zinc-blende GaN [F-43m] / PBE0 / zone-center transverse-optic mode frequency ωTO: 551 cm-1 [measured: zone-centre TO phonon = 553 cm⁻¹ (3C, zero-pressure value of linear fit, Raman under pressure)]
orthorhombic Cr3B4 [Immm, #71] / DFT (r2SCAN) / ΔEf: -0.38 eV/atom [measured: formation enthalpy = -281.2 kJ/mol, or -0.4163 eV/atom (orthorhombic, 298 K)]
rocksalt KI / r²SCAN+D3 / incompressibility: 14 GPa [measured: bulk modulus = 11.7 GPa]
rhombohedral Cr2O3 [R-3c, #167] / PBE+D3 (remark: of the electrons alone, at long wavelengths) / refractive index: 3.17 / birefringence: 0.122 [measured: refractive index = 2.5 (at 589.3 nm, 293 K)]
RhGa3 [P42/mnm] / MS2 / ΔEf: -0.44 eV/atom [measured: formation enthalpy = -179 kJ/mol (by direct synthesis calorimetry)]
antifluorite Be2B / DFT (LDA) / aggregate shear modulus: 119 GPa / isotropic Young's modulus: 285 GPa / isotropic Poisson's ratio: 0.197 / elastic modulus C11: 277 GPa / elastic modulus C12: 96.7 GPa / elastic modulus C13: 96.7 GPa [measured: shear modulus = 123 GPa (ceramic, ultrasonic velocity)]
cubic BaZrO3 / vdW-DF-cx / incompressibility: 162 GPa
monoclinic Re4Si7 [Cm, #8] / revPBE+D3 / lattice parameter a: 22.875 Å / b: 3.105 Å / cell length c: 8.246 Å / beta: 92.45 degrees
chalcopyrite AgGaTe2 / r²SCANh (remark: without LO-TO splitting) / highest-frequency Γ mode without LO–TO splitting: 205 cm-1
pyrite-type SiP2 [Pa-3] / DFT (PBEsol) / lattice parameter a: 5.693 Å [measured: a = 5.705 Å (pyrite)]
BaEu2ZnO5 [Pnma] / r²SCANh (remark: in its own antiferromagnetic order) / net magnetic moment μ: 0.00 μB per atom
lithiophilite (LiMnPO4) / HSEsol (remark: in its own antiferromagnetic order) / net magnetic moment μ: 0.00 μB per atom
Sc5Pb3 [P63/mcm] / optB88-vdW / net magnetic moment μ: 0.00 μB per atom
B2 IrAl [Pm-3m, #221] / r²SCANh / lattice parameter a: 2.984 Å [measured: a = 2.988 Å (polycrystal, X-ray diffraction)]
B2 ZrCo [Pm-3m, #221] / HSE06+D3 / Zr spin moment: 0.34 μ_B / Co spin moment: 1.75 μ_B
rock-salt KBr [Fm-3m] / DFT (r2SCAN) / ΔEf: -1.99 eV/atom [measured: formation enthalpy = -393.8 kJ/mol (B1, 298.15 K)]